DFT results

cobalt diphosphide (space group No. 14) (with r2SCAN cell and atomic positions) was studied in HSE06 with spin-orbit coupling, where its computed least direct gap equals 0.77 eV. In the lab, CoP2 (P21/c) shows a band gap of 0.34 eV (powder, temperature dependence of resistivity). Within HSEsol, Ag1 Rb2 S4 V1 (space group No. 70) is found to have a computed least direct gap of 2.51 eV. Within vdW-DF2, celestine (strontium sulphate) is found to have a computed least direct gap of 5.73 eV. Within PBE0, monoclinic bismuth iron molybdate is found to have a computed least direct gap of 4.41 eV.